First-principles data

Q: What does SCAN give for AgCuAl2 in I-4m2 (constrained to the AgCuZn2 lattice)?
A: The near-Fermi-level density of states (DOS, window half-width ≈ 0.2 eV) is 0.336 states/eV per atom and the average Fermi velocity is 9.276 10⁵ m/s.

Q: What does DFT-LDA give for MgCdPbSiPAs3 in P1 (remark: doubtful: it includes the strain energy of another functional's geometry)?
A: The formation enthalpy is -0.12 eV atom⁻¹.

Q: What does HSE06 hybrid DFT give for MnIr8 in I4/mmm?
A: The magnetization M is 0.08 Bohr magnetons per atom.

Task: estimate the PBEsol+D3(BJ) result for Al2NP in R3m (at 5 GPa).
Answer: mean atomic volume 14.0 Å3/atom

Q: What does r2SCAN meta-GGA give for TaVB4 in P6/mmm?
A: The ρλ along the c-axis is 8.031 10⁻¹⁶ Ω m².

Task: estimate the DSH result for YScO3 in P63/mmc.
Answer: theoretical min. direct gap 6.465 eV

Q: What does BEEF-vdW give for InB3As4 in P-4m2 (remark: without LO-TO splitting)?
A: The highest phonon wavenumber at q = 0 (without LO–TO splitting) is 641 cm⁻¹.

Q: What does MS-PBEl give for MgMo2O4 in Fd-3m?
A: The mean atomic volume is 11.2 Å3/atom.

Task: estimate the r2SCAN meta-GGA result for Nb3WMo6 in Amm2.
Answer: near-Fermi-level density of states (DOS, window half-width ≈ 0.4 eV) 0.457 states/eV per atom and highest Gamma-point phonon wavenumber of the calculated cell 265.8 cm⁻¹

Task: estimate the PET-MAD-S 1.6+D3(BJ) (machine-learned potential) result for YGaF6 in Fm-3m.
Answer: isotropic aggregate V_P 6.580 km s⁻¹, aggregate shear-wave velocity V_S 3.391 km s⁻¹ and elastic-constant Debye temperature T_D 442.6 K

Task: estimate the r2SCAN meta-GGA result for IrRu2 in I4/mmm (constrained to the IrPt2 lattice).
Answer: ab-plane ρ × λ 4.436 10⁻¹⁶ Ω m² and ρλ along the c-axis 5.894 10⁻¹⁶ Ω m²

Task: estimate the r2SCAN+D3(BJ) result for XeF2 in I4/mmm (at 4 GPa).
Answer: lowest optical phonon frequency at Γ (imaginary shown as negative) 167.3 cm⁻¹

Q: What does r2SCAN-L give for FePtNi2N in P4/mmm (remark: not the ground state)?
A: The near-Fermi-level density of states (DOS, window half-width ≈ 0.4 eV) is 0.908 states/eV per atom, the spin polarisation of the electronic states near the Fermi level is -1.38 % and the maximum local spin moment is 2.740 μB.

Task: estimate the r2SCAN meta-GGA result for Sc2Ni2Si in Immm (-2.25% biaxial strain in the (001) plane).
Answer: first-shell Ni bond distance (max.) 2.745 Å and strain component in the direction normal to (001) 2.316 %

Task: estimate the r2SCAN meta-GGA result for Hf5Ru3 in P4/mmm.
Answer: near-Fermi-level density of states (DOS, window half-width ≈ 0.2 eV) 0.641 states/eV per atom

Q: What does r2SCAN meta-GGA give for LaTaNbPt2 in I-4m2?
A: The formation enthalpy is -0.52 eV atom⁻¹.

In experiments on unstrained Bi2Se3 (rhombohedral, R-3m), the highest zone-centre phonon is 174 cm⁻¹ (Raman spectroscopy).
Task: estimate the HSE06+D3(BJ) result for rhombohedral Bi2Se3 (under uniaxial strain of +2.4% in the [11-20] direction) (remark: without LO-TO splitting).
Answer: highest phonon wavenumber at q = 0 (without LO–TO splitting) 188 cm⁻¹

Q: What does HSE06 hybrid DFT give for V2AuCu in P4/mmm?
A: The formation enthalpy is 0.17 eV atom⁻¹.

Task: estimate the DFT (PBEsol) result for Ti3Co2IrAl6 in Cmmm (remark: doubtful: it relaxed to a cell whose proportions differ from the given one's by over 8%).
Answer: near-Fermi-level density of states (DOS, window half-width ≈ 0.4 eV) 0.706 states/eV per atom, Hill-averaged shear modulus G_H 87.82 GPa, aggregate Young's modulus Y (VRH) 220.6 GPa, highest Gamma-point phonon wavenumber of the calculated cell 379.3 cm⁻¹, mixing energy relative to TiCoAl2 and TiIrAl2 in the P4/mmm structure 2.763 meV per atom and Hill-averaged Poisson ratio 0.256

Q: What does PET-MAD-S 1.6+D3(BJ) (machine-learned potential) give for In3Ga3Sb4As2 in P3m1?
A: The mean atomic volume is 29.3 Å3/atom.

Task: estimate the r2SCAN meta-GGA result for Au2In2B in Immm.
Answer: near-Fermi-level density of states (DOS, window half-width ≈ 0.2 eV) 0.282 states/eV per atom

Task: estimate the DFT (PBEsol) result for RbMgCl3 in Pm-3m (+0.5% biaxial strain in the (110) plane) (remark: without LO-TO splitting).
Answer: highest phonon wavenumber at q = 0 (without LO–TO splitting) 275 cm⁻¹

In experiments on unstrained NbAs2 (monoclinic, C2/m), the highest zone-centre phonon is 300 cm⁻¹ (single crystal, 10 K, polarized Raman scattering).
Task: estimate the DFT (PBEsol) result for NbAs2 in C2/m (under biaxial strain of -3% in the (100) plane) (remark: without LO-TO splitting).
Answer: highest phonon wavenumber at q = 0 (without LO–TO splitting) 308 cm⁻¹

Q: What does MACE-MPA-0 (machine-learned potential) give for B19 MoIr (under biaxial strain of -2% in the (001) plane)?
A: The lowest optical phonon frequency at Γ (imaginary shown as negative) is 106.7 cm⁻¹.

Q: What does BEEF-vdW give for LuTaSe4 in P2/c?
A: The elastic-constant Debye temperature T_D is 176.9 K.

Q: What does DFT (PBEsol) give for Ag2ZnIn2Se4S in Cm?
A: The formation enthalpy is -0.43 eV atom⁻¹.

Q: What does SevenNet-0 (machine-learned potential) give for Hf2MoSi6 in C222?
A: The formation enthalpy is -0.53 eV atom⁻¹.

Q: What does r2SCAN meta-GGA give for SrLaNi2N2 in P-4m2?
A: The magnetization M is 0.17 Bohr magnetons per atom.

Task: estimate the SevenNet-0 (machine-learned potential) result for Nb11Cu in Immm (remark: without LO-TO splitting).
Answer: highest phonon wavenumber at q = 0 (without LO–TO splitting) 175 cm⁻¹

Task: estimate the Hartree-Fock result for ordered Rb0.5K2.5P in P3m1 (under biaxial strain of -1.5% in the (0001) plane) (remark: without LO-TO splitting).
Answer: highest phonon wavenumber at q = 0 (without LO–TO splitting) 180 cm⁻¹

Q: What does Stillinger-Weber (force field) give for CdHgZn4S6 in P3m1?
A: The mean atomic volume is 21.4 Å3/atom.

Task: estimate the r2SCAN meta-GGA result for InAl2NAs2 in P3m1.
Answer: density 4.612 g/cm3, mean nearest-neighbor separation 2.223 Å, lattice constant a 3.805 Å, c 9.551 Å and mean N-site bond distance (CN = 4) 2.155 Å